Calculated properties

beta-brass (CuZn) by GGA-PBE → formation enthalpy -0.1 eV atom⁻¹; vs experiment: formation enthalpy -23.45 kJ/mol (β′, 298 K)
MoSi2-type Hf2Cu (I4/mmm) by BEEF-vdW → volume 19 A^3/atom; vs experiment: volume 18.64 Å³/atom (diffraction)
rock-salt KI by LAK → bulk elastic modulus 15 GPa; vs experiment: bulk modulus 11.62 GPa (rocksalt, 298 K, isothermal, from compiled elastic constants)
FeSi-type OsSi (P213), on the r2SCAN structure by G0W0@r²SCAN, plus r²SCAN's shift by spin-orbit coupling → calculated min. direct gap 0.53 eV; vs experiment: band gap 0.34 eV (direct)
Cd1 Sb1 (Pbca), geometry optimized at the r²SCAN+rVV10 level by HLE17 → calculated min. direct gap 0.52 eV
chalcopyrite AgInTe2, geometry optimized at the r²SCAN+rVV10 level by TASK → calculated VBM–CBM gap 1.1 eV; vs experiment: band gap 0.97 eV (chalcopyrite, 300 K)
D03 Fe3Ga (Fm-3m) by HSE06 → cell length a 5.912 Å; vs experiment: a = 5.812 Å
As1 I1 Se1 (P21/c) by revTPSS → formation enthalpy -0.2 eV atom⁻¹
perovskite RbCoF3 by PBE+D3 → cell length a 4.145 Å; vs experiment: a = 4.127 Å (cubic perovskite)
Cl4 Cu1 Rb2 (Cmce) by rVV10 → Cu spin moment 0.52 μB
Ag1 Gd1 Ge1 (P-62m) by rev-vdW-DF2 → formation enthalpy -0.7 eV atom⁻¹
CrBr3 (R-3) by B3LYP (remark: it relaxed far from the starting structure) → calculated VBM–CBM gap 3.4 eV; vs experiment: optical gap 1.48 eV (1.6 K, photoluminescence)
Cd1 P4 (P21/c) by optB86b-vdW → calculated VBM–CBM gap 0.3 eV; vs experiment: band gap 0.91 eV
HfB2O5 (P21/c) by revPBE → formation enthalpy -2.6 eV atom⁻¹
Hf2InC MAX phase by r²SCAN+D4 → sound velocity, longitudinal 4.92 km s⁻¹, shear sound velocity 2.99 km s⁻¹, θD 378 K; vs experiment: Debye temperature 330 K (211 MAX phase, calorimetric)
Cs2AgVS4 (Fddd) by vdW-DF2 → volume 34 A^3/atom; vs experiment: volume 30.87 Å³/atom (diffraction)
Os2 Sc1 (P63/mmc) by r²SCAN0 → Os spin moment 0.71 μB
Ni3P (I-4) by revPBE → cell length a 9.007 Å, c lattice constant 4.409 Å; vs experiment: a = 8.956 Å (Ni3P type, XRD)
Mg3Al2Si3O12 (Ia-3d) by PET-MAD, harmonic, on a structure that the potential relaxed and DFT didn't (remark: without LO-TO splitting) → highest phonon wavenumber at q = 0 (without LO–TO splitting) 1040 cm^-1
Heusler Pd2HfAl by r²SCAN+D3 → cell length a 6.354 Å; vs experiment: a = 6.376 Å (polycrystal, powder XRD)
ErPt3 (Pm-3m) by r²SCAN → cell length a 4.066 Å; vs experiment: a = 4.05 Å (ordered Cu3Au type)
perovskite EuMnO3 by vdW-DF-cx → total magnetic moment per atom 0.6 Bohr magnetons per atom
Bi7 F11 O5 (C2), r²SCAN-relaxed geometry by DD-RSH-CAM with spin-orbit coupling → calculated min. direct gap 6.01 eV; vs experiment: band gap 4.05 eV (UV-vis diffuse reflectance)
Ca1 O6 Ta2 (Pnma) by HSE06 → calculated min. direct gap 5.11 eV